Calculated properties

spinel ZnRh$_{2}$O$_{4}$, on the lattice of MnRh2O4 by TPSS => calculated lowest direct band-gap energy E$_{dir}$ 1.065 eV; vs lab value: unstrained ZnRh2O4 (spinel, Fd-3m): band gap 2.2 eV (approximate)
AgCu$_{2}$In (P3m1, no. 156) by GGA-PBEsol => a 2.918 Å, lattice parameter c 8.528 Å, density 9.233 g/cm^3, avg. NN distance r$_{NN}$ 2.590 Å
BAl$_{2}$P$_{3}$ (P3m1, no. 156) by GGA-PBEsol => calculated band gap E$_{g}$ 0.8 eV
Ga (Cmce), -1.6% uniaxial strain along [010] by GGA-PBEsol => frequency of the lowest Γ-point optical mode (negative values denote imaginary frequencies) 72.63 cm⁻¹
rock-salt AgF (Fm-3m, no. 225), +1.2% uniaxial strain along [001] by LDA => mean Fermi velocity ⟨v$_{F}$⟩ 2.271 10⁵ m/s, energy difference ΔE with respect to the unstrained lattice 0.032 meV per atom, σ (uniaxial, tension positive) 0.282 GPa
HfTiMo$_{2}$C$_{4}$ (C2/m, no. 12), -3% uniaxial strain along [010] by vdW-DF2 => calculated band gap E$_{g}$ 0.0 eV
YScAl2N4 (P2/m) by HSEsol => calculated band gap E$_{g}$ 1.6 eV
ordered Cs$_{0.75}$Rb$_{0.25}$Cl (Cmmm, no. 65) by HSE06@PBE => calculated lowest direct band-gap energy E$_{dir}$ 6.213 eV
ordered InTe$_{0.5}$Se$_{0.5}$ (R3m, no. 160) by PET-OMAD-S+D3(BJ) (machine-learned potential) => shear modulus (VRH average) 15.59 GPa, E$_{Hill}$ 40.34 GPa, elastic tensor component C$_{11}$ 61.29 GPa, elastic tensor component C$_{12}$ 23.13 GPa, elastic tensor component C$_{13}$ 17.89 GPa, elastic tensor component C$_{33}$ 54.73 GPa
ordered Sn$_{1.5}$Ge$_{0.5}$C (I-4m2, no. 119) by revPBE => electronic density of states near the Fermi level (within about 0.2 eV) 0.339 states/eV per atom
RbAuO$_{2}$ (Cmcm, no. 63), +2.4% biaxial strain in the (001) plane by GGA-PBEsol => a 4.840 Å, length of lattice vector b 12.38 Å, lattice parameter c 5.995 Å, density 5.812 g/cm^3, avg. NN distance r$_{NN}$ 2.219 Å, min. Rb–1NN distance 2.849 Å; vs lab value: RbAuO2 (Cmcm): a = 4.56, b = 12.3, c = 5.96 Å (diffraction, on the paper's own axes); unstrained RbAuO2 (KCuO2 type, Cmcm): density 6.2 g/cm³ (X-ray diffraction)
TiPtSi$_{2}$ (Pmn2$_{1}$, no. 31) by AM05 => electronic density of states near the Fermi level (within about 0.2 eV) 0.352 states/eV per atom
rock-salt NbC (Fm-3m) by LDA => electronic density of states near the Fermi level (within about 0.2 eV) 0.353 states/eV per atom, mean Fermi velocity ⟨v$_{F}$⟩ 8.307 10⁵ m/s, shear modulus (VRH average) 227.1 GPa, E$_{Hill}$ 556.3 GPa, elastic tensor component C$_{11}$ 756.9 GPa, elastic tensor component C$_{12}$ 126.8 GPa; vs lab value: shear modulus 188 GPa (B1, 300 K), Young's modulus 488 GPa (room-temperature experiment of Brown et al. 1966), C11 620 GPa (rock salt, single crystal), C12 200 GPa (rock salt, single crystal)
HfZrS4 (P-3m1), at 1 GPa by PBE+D3(BJ) => volumetric change -2.573 %
Ge2In2O5 (P-3m1) by r²SCAN (remark: doubtful: it includes the strain energy of another functional's geometry) => E$_{f}$ -1.1 eV atom⁻¹
ordered GaTe$_{0.5}$Se$_{0.5}$ (P-3m1, no. 164) by MACE-MPA-0+D3(BJ) (machine-learned potential) => V/N 27 A^3/atom
Cs2RbI3 (I4/mmm), +3% uniaxial strain along [001] by PBE+D3(BJ) => calculated lowest direct band-gap energy E$_{dir}$ 3.870 eV
TiO$_{2}$ (P3$_{1}$21, no. 152), -0.75% uniaxial strain along [0001] by GGA-PBE => strain averaged over the two transverse directions 0.320 %
ordered Mg$_{0.4}$Zn$_{0.6}$S (R3m, no. 160), +3% biaxial strain in the (0001) plane, other dimensions held by GGA-PBE => directionally averaged hole effective mass (harmonic mean) 0.536 m_0
ordered InP$_{0.5}$Sb$_{0.5}$ (P3m1, no. 156) by GGA-PBE => a 4.438 Å, lattice parameter c 7.331 Å, density 5.077 g/cm^3, avg. NN distance r$_{NN}$ 2.661 Å
Cu$_{2}$InGaO$_{4}$ (P-3m1, no. 164) by GGA-PBEsol => effective mass of electrons 0.46 m_0
TiSiC2 (P3m1) by GGA-PBEsol => E$_{f}$ -0.1 eV atom⁻¹
TiV$_{2}$NbO$_{8}$ (Cmmm, no. 65) by GGA-PBE => E$_{f}$ -2.6 eV atom⁻¹
cubic NaTaO$_{3}$, -1.5% uniaxial strain along [001] by GGA-PBE (remark: without LO-TO splitting) => maximum zone-center phonon frequency (no LO-TO splitting) 618 cm⁻¹